crystal  space group  system  method  calculated VBM–CBM gap [eV]  lab value
ZnGa2GeN4  I-42m, #121  -  HSE06 hybrid DFT  3.0  ZnGa2GeN4 (alloy, P63mc): band gap 3.02 eV
Li2TiS3  Fddd, #70  -  HSE06 hybrid DFT  1.6  -
CsKLiGaF6  P42/mmc, #131  -  r2SCAN meta-GGA  7.2  -
Ta4Ni3H  Amm2, #38  -  r2SCAN meta-GGA  0.0  -
AlGeSbTe  P3m1, #156  -  HSE06 hybrid DFT  1.2  -
LuPt2Au  P4/mmm, #123  -  r2SCAN meta-GGA  0.0  -
MoS3  P-1  -  HSE06+D3  0.0  -
Sr2Ni5Si3  P-3m1  -  r2SCAN meta-GGA  0.0  -
Cs2LiRhBr6  P-3m1, #164  -  DD-r2SCANH with spin-orbit coupling  4.0  -
orthorhombic CaTa2O6  -  start: r²SCAN  GW (G₀W₀@r2SCAN)  5.6  CaTa2O6 (phase not stated): band gap 4.0 eV
Zn2TiO4  Cc, #9  -  HSE06 hybrid DFT  3.5  Zn2TiO4 (cubic inverse spinel, Fd-3m): optical gap 3.44 eV (direct Tauc plot, phase assigned within multiphase powder, diffuse reflectance Tauc plot)
ScPdAs  F-43m  -  r2SCAN+rVV10  0.6  -
Ba2ThTiO6  R-3, #148  -  HSE06 hybrid DFT  4.5  -
In2GaAlO6  P-6m2, #187  -  r2SCAN meta-GGA  2.5  -
TlAlSe2  I4/mcm, #140  -  HSE06 hybrid DFT  1.1  -
BaCa3Pd  Pm-3m, #221  -  r2SCAN meta-GGA  0.0  -